Simulation summary

molybdenum sulfoselenide in P-6m2, #187 by PBE+D3(BJ) => lowest optical phonon at the zone centre (negative if imaginary) 22.62 cm⁻¹
HgCd3Te4 in P-43m, #215 by RPBE+D3 => volume 35.9 Å³ per atom
GaAlN2 in P3m1 by DFT (r2SCAN) => formation energy -1.14 eV per atom
WIn6O12 in R-3, #148, +2% uniaxial strain parallel to [11-20] by CHGNet 0.3.0 (machine-learned potential) => energy relative to the unstrained cell 1.487 meV/atom, uniaxial stress, positive in tension 1.928 GPa
Mo2WN3 in P63/mmc, #194 by DFT-PBEsol => density of states within about 0.4 eV of the Fermi level 0.453 states/eV per atom
1T-stannic sulfide by DFT (LDA) => volume 21.4 Å³ per atom
hexagonal boron nitride, -0.8% uniaxial strain parallel to [11-20] by rev-vdW-DF2 (remark: doubtful: the cell may not be fully relaxed) => mean electron effective mass 0.52 electron masses
LiMgAuSn in F-43m by PET-MAD-S 1.6 (machine-learned potential) => volume 18.1 Å³ per atom [experiment: volume = 16.89 Å³/atom (diffraction)]
NbTiSr2O6 in P4/mmm, #123, applied [110]–[001] shear of +0.75% by SCAN => theoretical band gap 0.00 eV
ZrHfSi2 in Pmmm, on the lattice of ZrTiSi2 by DFT (r2SCAN) (remark: doubtful) => density of states within about 0.2 eV of the Fermi level 0.353 states/eV per atom
scandium monoselenide in P-3m1, #164, +1% (0001) biaxial strain by PBE+D3(BJ) => volume 22.0 Å³ per atom [experiment: unstrained ScSe (Fm-3m): volume = 20.09 Å³/atom (diffraction)]
AlGa2Sb3 in Imm2, #44, +2.4% (001) biaxial strain by DFT-PBE => lattice constant a 4.511 Å, lattice constant b 13.51 Å, lattice constant c 6.079 Å, density 4.765 g/cm³, mean distance to the nearest neighbour 2.716 Å, shortest distance from Ga to its first shell of neighbours 2.714 Å
zirconium titanate in Cmmm, #65, +0.8% (100) biaxial strain by rigid-ion Morse (force field) (remark: without LO-TO splitting) => highest zone-center phonon frequency 895 cm⁻¹ [experiment: unstrained ZrTiO4 (alloy, Pbcn): highest zone-centre phonon = 799 cm⁻¹ (Raman spectroscopy)]
Al2NP in P-4m2, #115 by DFT-PBEsol => hole mass (harmonic mean over directions) 0.478 m_e
Pt2CoRh in C2/m, #12, -1% uniaxial strain parallel to [001] by DFT-PBEsol => longest distance from Pt to its first shell of neighbours 2.712 Å, mean transverse strain 0.295 %
Na2ClBr in P4/mmm, #123 by HSE06@PBE => theoretical band gap 4.10 eV
Ti2WHfSi4 in Pm, #6, +3% (010) biaxial strain by DFT-PBE => volume 15.7 Å³ per atom
FeGeSi in Fmmm, #69 by MACE-MPA-0 (machine-learned potential) => volume 13.4 Å³ per atom
Cu5In3O4 in Cm, #8, under 6 GPa by SCAN (remark: doubtful) => density of states within about 0.4 eV of the Fermi level 0.171 states/eV per atom
tetragonal barium titanium oxide, +3% (110) biaxial strain by DFT (LDA) => lowest optical phonon at the zone centre (negative if imaginary) -141.4 cm⁻¹
half-Heusler CdLiP by revPBE => volume 19.6 Å³ per atom
NbBiBa2O6 in Amm2, #38 by MACE-MPA-0 (machine-learned potential) => volume 17.3 Å³ per atom
Cd3Be3S5Se in P3m1 by DFT-PBEsol => mean electron effective mass 0.23 electron masses
CoFe3 in P4/mmm, #123 by DFT-PBEsol => density of states within about 0.2 eV of the Fermi level 0.632 states/eV per atom, mean Fermi velocity 3.496 10⁵ m/s, spin polarisation near the Fermi level 7.32 %, largest spin moment on one atom 2.517 μB